[DFT (LDA)] Ge2Pb3C3Sn2 [P3m1]: atomic volume = 21 Å^3/atom
[DFT (PBE)] NaHSeO4 [P21/c]: calculated minimum direct band gap = 3.458 eV
[SevenNet-l3i5 (machine-learned potential)] Pb2SnZr3O9 [No. 123]: atomic volume = 15 Å^3/atom
[DFT (PBE)] SnBiSbS4 [No. 119]: lattice parameter a = 5.663 Å, unit-cell parameter c = 11.27 Å, density = 5.309 g cm⁻³, mean distance to the closest neighbouring atom = 2.776 Å
[DFT (r2SCAN)] Pb2ZrTiO6 [No. 107], (001)-plane biaxial strain: -2.4%, cell clamped out of plane: E_strained − E_unstrained = 19.60 meV per atom, mean in-plane stress (negative in compression) = -9.749 GPa
[DFT (PBEsol)] SnSiO4 [C2]: lattice parameter a = 5.252 Å, lattice constant b = 9.313 Å, unit-cell parameter c = 8.905 Å, density = 3.215 g cm⁻³, mean distance to the closest neighbouring atom = 1.700 Å, lattice parameter β (conventional cell) = 90.86 degrees
[vdW-DF-cx] Pb3Si3N8 [No. 146] (remark: doubtful: it includes the strain energy of another functional's geometry): ΔE_f = 0.0 eV/atom
[hybrid DFT (HSE06)] R-phase BiFeO3, ε_[0001] = +1.6%, uniaxial (remark: not the ground state): maximum atom-resolved spin moment = 4.044 μ_B; vs lab value: unstrained BiFeO3 (R3c): ordered moment 3.75 μB (for Fe)
[r2SCAN+D3(BJ)] In2GaAlP4 [No. 8], lattice fixed to that of In2GaAlAs4: calculated minimum direct band gap = 1.036 eV
[DFT (PBEsol)] Si2GeC [No. 8]: atomic volume = 15 Å^3/atom
[DFT (PBE)] MgSc2C2 [No. 187], +0.5% biaxial strain parallel to (0001): lattice parameter a = 3.664 Å, unit-cell parameter c = 6.829 Å, density = 2.891 g cm⁻³, mean distance to the closest neighbouring atom = 2.204 Å, shortest Sc nearest-neighbour distance = 2.167 Å, distance from Sc to its farthest first-shell neighbor = 2.496 Å
[HSE06@PBE] GeSi3O8 [No. 10], lattice fixed to that of ZrSi3O8: calculated minimum direct band gap = 4.265 eV
[DFT (PBE)] Sr2FeNbO6 [No. 123]: magnetization M = 0.4 μ_B/atom
[DFT (PBEsol)] Si4CGe3 [No. 38]: lattice parameter a = 3.711 Å, lattice constant b = 7.473 Å, unit-cell parameter c = 10.54 Å, density = 3.890 g cm⁻³, mean distance to the closest neighbouring atom = 2.165 Å
[WC] CaMn4O8 [R-3m]: magnetization M = 0.8 μ_B/atom
[DFT (r2SCAN)] cubic SrRuO3 [No. 221]: density of states N(E) averaged over approximately E_F ± 0.2 eV = 0.236 states/eV per atom, spin polarization ratio near the Fermi energy = -63.63 %, maximum atom-resolved spin moment = 1.504 μ_B; vs lab value: SrRuO3 (perovskite, Pnma): ordered moment 1.4 μB (for Ru, neutron diffraction)
[PET-OMAD-S (machine-learned potential)] W3Mo5N8 [No. 164]: softest optical mode frequency at q = 0 (negative if unstable) = 57.12 cm^-1
[DFT (PBEsol)] MnFeSSe, ultrathin sheet, +1.2% in-plane uniaxial strain perpendicular to the shortest lattice vector (remark: doubtful): in-plane lateral strain = -0.249 %
[optB88-vdW] ScInN2 [P3m1]: B_0 = 132 GPa
[DFT (PBE)] Al2AsSb [R3m], -1.6% biaxial strain in the (0001) plane (remark: without LO-TO splitting): highest optical phonon frequency at Γ = 352 cm^-1
[hybrid DFT (HSE06)] 15R-ZnS [No. 160]: calculated bandgap energy = 3.3 eV; vs lab value: ZnS (zincblende, F-43m): band gap 3.54 eV (300 K, direct)
[DFT (r2SCAN)] ruthenarsenite (RuAs): lattice parameter a = 5.700 Å, lattice constant b = 3.372 Å, unit-cell parameter c = 6.335 Å, density = 9.602 g cm⁻³, mean distance to the closest neighbouring atom = 2.453 Å, shortest As nearest-neighbour distance = 2.453 Å; vs lab value: a = 5.724, b = 3.328, c = 6.323 Å (orthorhombic Pnma, metallic phase, single crystal, 293 K, Pnma setting, single-crystal X-ray diffraction, on the paper's own axes)
[DFT (PBEsol)] TiSnSi2O8 [No. 47]: directionally averaged hole effective mass (harmonic mean) = 1.648 m₀, shear modulus (VRH average) = 127.1 GPa, Hill-averaged Young's modulus = 324.0 GPa, Poisson's ratio (Hill) = 0.275, longitudinal wave velocity of the polycrystalline aggregate = 9.014 km/s
[DFT (PBEsol)] Hf2SnGeO8 [No. 71] (remark: without LO-TO splitting): highest optical phonon frequency at Γ = 778 cm^-1
[PBE+D3(BJ)] zinc-blende SiC (remark: doubtful: it includes the strain energy of another functional's geometry): energy difference ΔE with respect to the Pmma phase = -793.7 meV per atom
[GW (G0W0@PBE)] Zn2SeTe [No. 156]: calculated minimum direct band gap = 1.194 eV; vs lab value: ZnSe0.5Te0.5 (alloy, F-43m): band gap 2.3 eV
[DFT (PBEsol)] HfZrSe4 [I-4m2]: B_0 = 49 GPa
[mBJ] WV2MoO10 [P-4], -1% uniaxial strain along [100]: maximum atom-resolved spin moment = 0.958 μ_B
[vdW-DF-cx] PbSi3C2Ge2 [No. 156]: ΔE_f = 0.2 eV/atom
[DFT (LDA)] BiCuSeO [No. 129] (remark: doubtful: the gap is so narrow that the bands may be inverted): effective mass of electrons = 0.14 m₀
[WC] rhombohedral Sb, +2.25% biaxial strain parallel to (0001): softest optical mode frequency at q = 0 (negative if unstable) = 65.20 cm^-1
[DFT (PBEsol)] CuAuO2 [No. 166] (remark: doubtful): ΔE_f = 0.0 eV/atom